Within r2SCAN, ScB4 in P4/mbm, No. 127 is found to have a net spin moment of 0.0 μ_B/atom. The (21-34) surface of Y3AlO6 in R-3 was studied in r2SCAN, where its surface energy per unit area equals 1.3 J m⁻². Within HSE06, LaGaTeO6 in P-31c, No. 163 (temperature: 300) is found to have a largest principal value of the lattice thermal conductivity tensor at room temperature (HSE06, phonon BTE) of 7.74 W/m·K, a directionally averaged lattice thermal conductivity κ_L of the isotopically pure crystal at room temperature from the HSE06 phonon BTE of 7.22 W/m·K, a HSE06-BTE ratio of four-phonon to total scattering for heat-conducting modes at room temperature of 4.3 %, a phonon mean free path at 50% cumulative lattice thermal conductivity at room temperature (BTE, HSE06) of 31.0 nm, a BTE-calculated a-axis lattice thermal conductivity κ_L at room temperature at the HSE06 level of 7.74 W/m·K and a κ_ph,b (300 K, HSE06 BTE) of 7.74 W/m·K. zinc blende BeS was studied in r2SCAN+rVV10, where its B_0 equals 99 GPa. In experiments on it, the bulk modulus is 105 GPa. Pt7Sb in Fm-3m was studied in the Boltzmann equation for a metal (on r2SCAN's electron-phonon coupling, with PBEsol's spin-orbit correction), where its r2SCAN electron mean free path at room temperature, including any spin-orbit correction equals 2.6 nm, its electron-phonon resistivity ρ_e-ph at room temperature equals 70.98 uOhm cm, its electrical resistivity of a square nanowire 8 nm wide at room temperature (r2SCAN, with any SOC correction) equals 83.4 uOhm cm, its r2SCAN Drude scattering time τ of electrons at room temperature, including any SOC correction equals 6.9 fs, its resistivity anisotropy ρ_max/ρ_min (r2SCAN, with any spin-orbit correction) equals 1.00 and its minimum over directions of the phonon-limited resistivity ρ at room temperature (r2SCAN, with SOC correction if any) equals 70.98 uOhm cm. PrMn2Si2 in I4/mmm was studied in r2SCAN, where its minimum plasma energy ħω_p over all directions equals 2.24 eV, its highest Drude plasma frequency along any direction equals 2.87 eV, its ħω_p,a equals 2.24 eV, its ħω_p,b equals 2.24 eV, its plasma frequency for light polarized along c equals 2.87 eV and its root-mean-square Fermi speed ⟨v_F²⟩^(1/2) equals 2.65 10⁵ m/s. Within r2SCAN+D4, HgP2 in P-3m1, No. 164 is found to have an E_form of 0.0 eV/atom. Within AMSET without the carriers' screening of phonons (r2SCAN's bands fitted to HSE06's, with spin-orbit coupling), Ba4PdO6 in R-3c, No. 167 is found to have a p-type carrier mobility at 900 K computed with AMSET of 1 cm²/(V s), a maximum p-type power factor at 900 K from AMSET of 1.3 μW/(cm K²), a Seebeck coefficient calculated with AMSET at 900 K and a hole concentration of 10¹⁹ cm⁻³ of 487 μV K⁻¹, a p-type zT_max at 900 K for an assumed κ_lat of 0.11, an AMSET hole mobility along the second-best axis at 900 K of 1 cm²/(V s) and an intrinsic hole–polar-phonon scattering rate at 900 K of 1062.0 per ps.